First-principles data

## cubic GaAs, (110) surface plane, 8.2 Å film
PBE results
calculated E_gap: 1.08 eV
measured: bulk GaAs (sphalerite, F-43m): band gap = 1.43 eV (at Γ)

## trigonal Cd3ZnS2Se2 [P3m1]
r2SCAN results
lattice parameter a: 4.148 angstrom
length of lattice vector c: 13.75 angstrom

## rhombohedral CoAg [R-3m]
PBE results
electronic DOS in a window of about ±0.2 eV centered on the Fermi energy: 0.990 states/eV per atom
average Fermi velocity: 3.489 10⁵ m/s
DOS spin polarization near E_F: -70.91 %
highest spin magnetic moment among all atomic sites: 1.798 μB

## monoclinic ZrSe2 [P21/c], (100) surface plane, 12.8 Å film
HSE06 results
calculated smallest direct gap: 0.964 eV
measured: bulk ZrSe2 (P-3m1): smallest direct gap = 1.61 eV

## rutile VO2 [P42/mnm], (100) surface, 4.5 Å film
PBEsol results
γ_surf: 0.83 J/m^2

## rock salt MnO, (110) surface plane, 6.3 Å film
PBE results
remark: not the ground state
electronic DOS in a window of about ±0.2 eV centered on the Fermi energy: 0.557 states/eV per atom
DOS spin polarization near E_F: 32.11 %
highest spin magnetic moment among all atomic sites: 4.389 μB

## cubic Ta6AuAg [Pm-3], copper-for-silver substitution, 1 in 4
PBE results
remark: doubtful
electronic DOS in a window of about ±0.4 eV centered on the Fermi energy: 1.056 states/eV per atom

## hexagonal RbScO2 [P63/mmc], calcium-for-scandium substitution, under -4.5% of biaxial strain in the (0001) plane, 12.5% Ca
PBE results
remark: doubtful
net spin magnetization integrated over the cell: 0.003 μB
highest spin magnetic moment among all atomic sites: 0.000 μB

## trigonal SnWS2TeSe [P3m1], neutral tellurium-on-selenium antisite defect, 24-atom cell
rVV10 results
electronic DOS in a window of about ±0.4 eV centered on the Fermi energy: 0.313 states/eV per atom

## trigonal Hf3S5Se [P3m1], phosphorus-for-sulfur substitution (site 1 of 5), 1 in 20
PET-OMat-S+D3(BJ) (machine-learned potential) results
ΔE_sub: 2.55 eV

## trigonal Ti3CN2 [P-3m1], neutral vacancy on the carbon sublattice, 48-atom cell, from the pure elements
SevenNet-0 (machine-learned potential) results
formation energy: 1.20 eV

## tetragonal ordered Zr0.5Ti0.5O2 [I-4m2], (100) surface plane, 7.8 Å film
HSE06 results
calculated smallest direct gap: 4.846 eV
measured: bulk Zr0.5Ti0.5O2 (alloy, Pbcn): band gap = 3.65 eV (diffuse reflectance at room temperature)

## hexagonal ordered GaTe0.5Se0.5 [P63mc], free-standing 2D crystal, 1 layer
HSE06@PBE results
remark: doubtful
IP: 5.48 eV

## trigonal Nb2Mo2Se6TeS [P3m1]
PBE+rVV10L results
remark: doubtful: it includes the strain energy of another functional's geometry
energy relative to the composition-weighted average of NbMoSe3Te and NbMoSe3S in their P3m1 forms: 2.791 meV/atom

## ordered SnS0.5Se1.5, free-standing 2D crystal
TPSS results
remark: doubtful
electron affinity: 5.31 eV

## hexagonal InS [P63/mmc], free-standing 2D crystal, 2 layers
RPBE+D3(BJ) results
electron affinity: 4.72 eV